Calculated properties

HSE06@PBE run on Na3TaNb2O9 (P-3m1), +3% biaxial strain in the (0001) plane finished: computed band gap = 3.45 eV
HSE06@PBE run on ZnHfP2 (R3m), at 4 GPa finished: computed band gap = 1.22 eV
WC run on Hf4Sn2CN (P-3m1) finished: computed band gap = 0.00 eV
HSE run on PbSrTi2O6 (P4/mmm), on the lattice of PbCaTi2O6 finished: computed band gap = 2.68 eV; vs experimental value: Pb0.5Sr0.5TiO3 (alloy): optical gap 3.55 eV (film)
WC run on Al3AsSb2 (P-4m2), +2.25% uniaxial strain along [001] finished: computed band gap = 0.63 eV
GGA-PBEsol run on FeGeSSe (Pmc2_1) (remark: not the ground state) finished: computed band gap = 0.00 eV
r²SCAN run on CdMnSe2 (I-42d) finished: computed band gap = 1.78 eV
PBE0@PBE run on Ge2As2Te5 (P-3m1), +3% uniaxial strain along [11-20], other dimensions held (remark: doubtful: the step to a band edge, which was taken from another method's bands, may not hold here) finished: computed band gap = 0.98 eV
HSE run on alumotantite (AlTaO4), +1.6% biaxial strain in the (010) plane finished: computed band gap = 4.89 eV
GGA-PBEsol run on Tl2LiInCl6 (P-3m1), -2% uniaxial strain along [0001] finished: computed band gap = 3.35 eV
BLYP run on TiCoTe4 (P2/m) finished: computed band gap = 0.00 eV
GGA-PBE run on Bi2O2Se (I4/mmm) finished: computed band gap = 0.40 eV
GGA-PBE run on Rb2HfClI5 (I4mm), at 2 GPa finished: computed band gap = 1.79 eV
DFT-LDA run on SnO2 (P3221) finished: computed band gap = 1.80 eV; vs experimental value: SnO2 (P42/mnm): optical gap 3.63 eV (powder, diffuse reflectance)
WC run on WC-type NbN (P-6m2), +0.5% uniaxial strain along [0001] finished: computed band gap = 0.00 eV; vs experimental value: unstrained NbN (phase not stated): band gap 0 eV (a metal, no gap)
r²SCAN run on TiTaAl4 (Imma) finished: computed band gap = 0.00 eV
GW (G0W0@PBEsol) run on BN (Fmm2) finished: computed band gap = 4.92 eV; vs experimental value: BN (hexagonal, P63/mmc): band gap 5.97 eV (bulk)
HSE06@PBE run on B6P (R-3m), -1% biaxial strain in the (10-10) plane (remark: doubtful: the step to a band edge, which was taken from another method's bands, may not hold here) finished: computed band gap = 3.43 eV; vs experimental value: unstrained B6P (R-3m): band gap 3.3 eV (300 K, indirect)
HSE run on cubic Ag2O (Pn-3m), -1.5% biaxial strain in the (001) plane finished: computed band gap = 1.20 eV; vs experimental value: unstrained Ag2O (Pn-3m): band gap 1.2 eV
GW (G0W0@PBEsol) run on MgZn3O4 (P3m1), +2.4% biaxial strain in the (11-20) plane finished: computed band gap = 2.33 eV; vs experimental value: MgZn3O4 (alloy, P63mc): band gap 3.83 eV (film, optical absorption)
GGA-PBEsol run on TiSTe, atomically thin sheet, +3% biaxial strain in its plane finished: computed band gap = 0.00 eV
HSE run on KLiNb2O6 (R3) finished: computed band gap = 4.01 eV
PBE0 run on cubic Gd2O3 finished: computed band gap = 5.67 eV; vs experimental value: band gap 5.3 eV (bixbyite)
PBE+D3(BJ) run on Bi3SbSTe5 (P1) (remark: doubtful: it relaxed to a cell whose proportions differ from the given one's by over 8%) finished: computed band gap = 0.13 eV